| Crystal | Symmetry | System | Method | Remark | Calculated minimum direct band gap [eV] | measured |
|---|---|---|---|---|---|---|
| MgCd2PAs | P3m1 | (11-20) surface plane, t_film = 6.3 Å | HSE06@PBE | - | 0.584 | - |
| zinc telluride | P6_3mc | (10-10) surface plane, t_film = 3.7 Å | HSE06@PBE | - | 2.867 | bulk ZnTe (F-43m): band gap = 2.2 eV (approximate) |
| Ca3BN3 | P4/mmm | - | HSE06@PBE | - | 1.603 | - |
| Sn2Ge3 | C2/m | (100) surface, 12.5 Å film, hydrogen-capped | vdW-DF-C09 | - | 0.183 | - |
| Sc4AlN5 | Immm | (010) surface, 8.9 Å film | r2SCAN | - | 0.766 | - |
| orthorhombic germanium monosulfide | Pnma | ultrathin sheet, 1 ML | vdW-DF-cx | - | 1.897 | bulk GeS (Pnma): smallest direct gap = 1.6 eV (single crystal, room-temperature absorption) |
| Sr2HfZrO6 | I4/m | (1 0 0) surface plane, t_film = 5.7 Å | HSE06 | - | 5.142 | - |
| Ge2SeTe | P21/m | - | HSE06@PBE | - | 0.473 | - |
| SnSSe | C2/m | ultrathin sheet, N = 2 layers | HSE06@PBE | - | 1.719 | - |
| Ga3AlAs4 | P3m1 | (11-20) surface, 8.0 Å film | PBEsol | - | 1.598 | Ga0.75Al0.25As (alloy, F-43m): band gap = 1.81 eV (film, 300 K, direct, reflectivity) |
| SnSi2 | P3m1 | (11-20) surface plane, 8.2 Å layer with hydrogen surface passivation | r2SCAN+D3(BJ) | - | 1.412 | - |
| beta-indium monoselenide | - | - | HSE06@PBE | - | 0.980 | band gap = 1.34 eV (single crystal, 17 K, optical absorption edge) |
| scheelite-type zirconium silicate | - | (0 0 1) surface plane, t_film = 5.2 Å | PBE | - | 4.106 | - |
| rutile TiO2 | P42/mnm | (100) surface, 9.2 Å film | r2SCAN | - | 2.788 | bulk TiO2 (rutile, P42/mnm): smallest direct gap = 3.2 eV |
| wurtzite mercury sulfide | - | (10-10) surface plane, t_film = 14.4 Å | PBEsol | - | 0.249 | bulk HgS (cinnabar (alpha), P3121): band gap = 2.1 eV (direct) |
| Cd4ZnTe5 | Imm2 | - | HSE06@PBE | - | 1.325 | Cd0.8Zn0.2Te (alloy, F-43m): optical gap = 1.57 eV (300 K, transmission cut-on energy, optical transmission) |
| SnGe2SeTe2 | Cm | (0 1 0) surface plane, t_film = 6.3 Å | HSE06@PBE | - | 1.374 | - |
| In3Ga3Se4Te2 | Cm | ultrathin sheet, 1 ML | HSE06@PBE | - | 2.181 | - |
| 4H-SiC | P63mc | - | AM05 | - | 3.247 | SiC (3C, F-43m): smallest direct gap = 6.0 eV (298 K) |
| HZO | P2_1/m | (0 1 0) surface plane, t_film = 3.6 Å | HSE06@PBE | - | 5.483 | - |
| zinc-blende mercury selenide | F-43m | (1 1 0) surface plane, t_film = 6.6 Å | HSE06 | - | 1.390 | bulk HgSe (F-43m): band gap = 0.0 eV (zero-gap material) |
| GeSSe | P3m1 | ultrathin sheet, 1 ML | HSE06 | - | 1.438 | - |
| Ge2SiC3 | Cm | (0 1 0) surface plane, t_film = 9.6 Å | HSE06 | - | 0.712 | - |
| KYC4 | C2/m | (0 1 0) surface plane, t_film = 9.7 Å | PBE | - | 2.476 | - |
| Si2GeSn | P3m1 | (11-20) surface plane, 4.1 Å layer with hydrogen surface passivation | r2SCAN | - | 2.977 | - |
| OI-hafnium oxide | - | - | HSE06@PBE | - | 5.884 | HfO2 (phase not stated): smallest direct gap = 5.9 eV |
| WSSe | Cm | ultrathin sheet, 1 ML | HSE06@PBE | - | 2.231 | WSSe (alloy, P63/mmc): optical gap = 1.77 eV (1 layer, micro-photoluminescence peak) |
| schiavinatoite (BNbO4) | - | (1 1 0) surface plane, t_film = 4.4 Å | HSE06@PBE | - | 4.620 | - |
| InSb2S4Cl | C2/m | - | LDA | - | 1.436 | band gap = 1.8 eV (UV-vis diffuse reflectance) |
| Ag3SnP7 | P2_1/m | (0 1 0) surface plane, t_film = 11.0 Å | PBEsol | doubtful: the gap is so narrow that the bands may be crossed or inverted | 0.202 | - |
| MgZnSe2 | R3m | - | PBEsol | - | 1.700 | - |
| HfTiO4 | I-4m2 | (100) surface, 5.8 Å film | HSE03 | - | 4.095 | - |